Task: estimate the HSE06 result for BiSbSe<sub>3</sub>(100) (Pnma) (17.4 Å slab).
Answer: ionization energy 5.74 eV

Q: What does PBE+D3 give for a 2D sheet of vulcanite (copper monotelluride) (3L)?
A: The N(E) within ~0.2 eV of E<sub>F</sub> is 0.385 states/eV per atom.

Q: What does PBEsol give for the point defect H<sub>i</sub>[0] in C15b MgCu<sub>4</sub>Sn (simulation box of 24 atoms)?
A: The N(E) within ~0.4 eV of E<sub>F</sub> is 0.159 states/eV per atom.

Q: What does Vashishta (force field) give for orthorhombic tridymite (silica) (C222<sub>1</sub>)?
A: The mean atomic volume is 14.4 Å³ per atom.
When SiO2 (C2221) is measured, the volume is 15.08 Å³/atom (diffraction).

Q: What does LDA give for the point defect P<sub>O</sub> (next to 2 Al and 2 Lu) in LuAP (R32) (16.7% P doping)?
A: The total magnetization of the cell is 1 μ_B and the largest atomic spin magnetic moment is 0.322 μ_B.

Q: What does PBEsol give for a 2D sheet of Al<sub>6</sub>Te<sub>3</sub>Se<sub>2</sub>S?
A: The ΔH<sub>f</sub> is -0.47 eV per atom.

Q: What does r²SCAN give for TiTaSi<sub>4</sub> (titanium tantalum silicide) (Amm2)?
A: The cell length a is 3.578 Å, the unit-cell edge length b is 3.534 Å, the cell length c is 13.71 Å, the ρ<sub>calc</sub> is 6.536 g/cm^3, the ⟨d<sub>NN</sub>⟩ is 2.503 Å and the closest atom–atom distance is 2.395 Å.

Task: estimate the LDA result for the (100) surface of NiFe (Pmmn) (5.0 Å film).
Answer: N(E) within ~0.2 eV of E<sub>F</sub> 1.309 states/eV per atom, spin polarisation in the vicinity of the Fermi level -56.96 % and largest atomic spin magnetic moment 2.908 μ_B

Q: What does PET-OMat-S (machine-learned potential) give for HgZnS<sub>2</sub> (mercury zinc sulfide) (R3m)?
A: The mean atomic volume is 23.4 Å³ per atom.

Task: estimate the r²SCAN result for silver carbonate(001) (P2<sub>1</sub>/m) (14.8 Å slab).
Answer: electron affinity (EA) 5.37 eV

Task: estimate the r²SCAN result for ScGaGeSiO7 (P1).
Answer: hole effective mass (harmonic mean over directions) 2.982 m_0, VRH shear modulus G 64.39 GPa, polycrystalline Young's modulus (Hill) 169.9 GPa, Hill-averaged Poisson ratio 0.320, polycrystalline longitudinal elastic wave velocity v<sub>l</sub> 7.441 km/s and polycrystalline transverse sound velocity 3.830 km/s

Q: What does SevenNet-0 (machine-learned potential) give for EuVSe<sub>4</sub> (europium vanadium selenide) (I4<sub>1</sub>/amd)?
A: The ΔH<sub>f</sub> is -0.90 eV per atom.